First-principles data

- B2 ZnY: DFT (PBE) volumetric mass density 5.604 g/cc, ⟨dNN⟩ 3.097 Å, unit-cell parameter a 3.576 Å, mean distance between the yttrium site and the 8 closest atoms 3.097 Å; vs measured: a = 3.577 Å (CsCl type, 298 K)
- ordered Zn₀.₅Cd₀.₅Se (P3m1): DFT (PBE) volumetric mass density 5.230 g/cc, ⟨dNN⟩ 2.538 Å, unit-cell parameter a 4.207 Å, lattice parameter c 6.954 Å, mean distance between the zinc site and the 4 closest atoms 2.529 Å
- rocksalt barium monoselenide, +1.6% biaxial strain in the (001) plane: DFT (PBE) volumetric mass density 4.712 g/cc, ⟨dNN⟩ 3.318 Å, minimum first-shell distance around Se 3.318 Å, longest Se bond length in the first coordination shell 3.389 Å, lattice strain perpendicular to the (001) planes -0.517 %; vs measured: unstrained BaSe (B1, Fm-3m): density = 5.02 g/cm³
- TiZrSn₂O₆ (P4mm): r2SCAN meta-GGA volumetric mass density 5.710 g/cc, ⟨dNN⟩ 1.998 Å, unit-cell parameter a 5.566 Å, lattice parameter c 4.435 Å, min. NN distance for Sn 2.385 Å
- SnPbAg₂Te₄ (I4̄): DFT (PBEsol) volumetric mass density 6.140 g/cc, ⟨dNN⟩ 2.802 Å, unit-cell parameter a 6.512 Å, lattice parameter c 13.42 Å, mean distance between the silver site and the 4 closest atoms 2.763 Å
- Zr₃S₄Se₂ (P3̄m1): rVV10 volumetric mass density 4.297 g/cc, ⟨dNN⟩ 2.618 Å, unit-cell parameter a 3.742 Å, lattice parameter c 17.84 Å, mean distance between the zirconium site and the 6 closest atoms 2.634 Å
- SnTi₂CaO₆ (P4/mmm): DFT (PBEsol) volumetric mass density 5.019 g/cc, ⟨dNN⟩ 2.085 Å, unit-cell parameter a 3.868 Å, lattice parameter c 7.751 Å, mean distance between the calcium site and the 12 closest atoms 2.703 Å
- ordered HfSi₀.₅Ge₀.₅ (Pmmm): DFT (PBEsol) volumetric mass density 10.75 g/cc, ⟨dNN⟩ 2.708 Å, unit-cell parameter a 3.774 Å, b 3.885 Å, lattice parameter c 4.823 Å, mean distance between the hafnium site and the 12 closest atoms 2.956 Å
- Sn (elemental tin) (P4₃2₁2): DFT (PBEsol) volumetric mass density 6.672 g/cc, ⟨dNN⟩ 2.860 Å, unit-cell parameter a 6.739 Å, lattice parameter c 7.806 Å, min. NN distance for Sn 2.860 Å; vs measured: Sn (phase not stated): density = 7.3 g/cm³ (293 K, higher of two allotrope values)
- SnNi₂Sc₂ (P4/mbm): DFT (PBE) volumetric mass density 6.285 g/cc, ⟨dNN⟩ 2.630 Å, unit-cell parameter a 7.115 Å, lattice parameter c 3.403 Å, mean distance between the scandium site and the 6 closest atoms 2.705 Å; vs measured: a = 7.093, c = 3.38 Å (diffraction)
- PtTe2 (P-3m1): PBE+D3(BJ) volumetric mass density 10.35 g/cc, ⟨dNN⟩ 2.705 Å, unit-cell parameter a 4.052 Å, lattice parameter c 5.081 Å, mean distance between the platinum site and the 6 closest atoms 2.705 Å; vs measured: density = 10.16 g/cm³ (moncheite), a = 4.026, c = 5.223 Å (trigonal 1T, single crystal, single-crystal X-ray diffraction)
- V₃Al₃P₈ (P6̄): DFT (PBEsol) volumetric mass density 2.934 g/cc, ⟨dNN⟩ 2.308 Å, unit-cell parameter a 9.368 Å, lattice parameter c 3.586 Å, mean distance between the phosphorus site and the 3 closest atoms 2.336 Å